We ran r2SCAN+rVV10 on tetragonal AuNaTe2 (space group P4/mbm) and found that its volume is 29.4 Å³ per atom.
Experimentally, Au3Zn (Cmce) has a volume of 16.26 Å³/atom (diffraction). We ran r²SCAN on Au3Zn (space group P4/mbm) and found that its volume is 16.7 Å³ per atom.